Simulation summary

Crystal, Symmetry, System, Functional, Remark, Calculated band gap [eV], observed
Ga2GeS, I-42d, -, vdW-DF2, -, 0.0, -
W2CuCS2, P3m1, -, PBEsol, -, 0.0, -
AgAuC₂N₂S₂, No. 31, -, HISS, -, 3.0, -
δ-Al₃Ni₂, No. 164, -, vdW-DF2, -, 0.0, -
PdSnF₆, No. 166, -, r²SCAN, -, 1.2, -
K2MgGeO4, I-4, -, HSE06, -, 5.4, -
ScBiSe, I4/mmm, -, PBEsol, -, 0.0, -
Sc2RhNi, P4/mmm, on the lattice of Sc2RhPd, HSE06, -, 0.0, -
GaAl₄Sb₅, No. 119, -, mBJ, -, 1.4, "Al0.8Ga0.2Sb (alloy, F-43m): band gap 1.49 eV (300 K, cast ingot, p-type 8.6e17 to 2.8e18 cm-3, optical)"
ScSbSe, No. 129, under uniaxial strain of +4.5% in the [001] direction, r²SCAN, -, 0.0, -
W₂SiGe, No. 65, keeping the Ti₂SiGe lattice, HSE06, -, 0.0, -
HfTe, No. 187, under an applied pressure of 4 GPa, LAK, -, 0.0, -
2H-tungsten telluride, -, -, HSE06, "doubtful: the k-points may have missed a band edge, or a crossing of bands", 1.3, "WTe2 (1T' monolayer, Pmn21): band gap 0.06 eV (monolayer, film, doped, ARPES)"
magnesium germanium nitride (MgGeN₂), No. 166, -, revPBE0, -, 4.6, "MgGeN2 (Pna21): band gap 4.28 eV (film, optical transmittance)"
TaV₃C₄, No. 221, -, HSE06, -, 0.0, -
Ba₂Pb₂As₂O, No. 139, keeping the Ba₂Ca₂As₂O lattice, HSE06, -, 0.0, -
MgHg₂ZnTe₄, No. 25, keeping the CdHg₂ZnTe₄ lattice, GW (G₀W₀@r2SCAN), -, 1.2, -
CN, Pnnm, "+2.4% biaxial strain in the (010) plane, other dimensions held", HSE06, doubtful: the cell may not be fully relaxed, 5.1, -
NiTi, P21/m, "+2% uniaxial strain along [100], other dimensions held", HSE06, -, 0.0, "unstrained NiTi (martensite, P21/m): band gap 0 eV (metallic, no gap)"
TiNb₅W₂Al₄, No. 107, applied [110]–[001] shear of +1.2%, r²SCAN, -, 0.0, -
C5N4, R3c, at 1 GPa, HSE06+D3, -, 7.4, -
RuB2-type osmium diboride, -, under an applied pressure of 1.5 GPa, revTPSS, -, 0.0, "OsB2 (Pmmn) at ambient pressure: band gap 0 eV (a metal, no gap)"
Zr₃MoCN₃, No. 38, -, HSE06, -, 0.0, -
Rb₄HCl₂Br, No. 10, "under uniaxial strain of +1% in the [100] direction, other dimensions fixed", B1WC, -, 4.6, -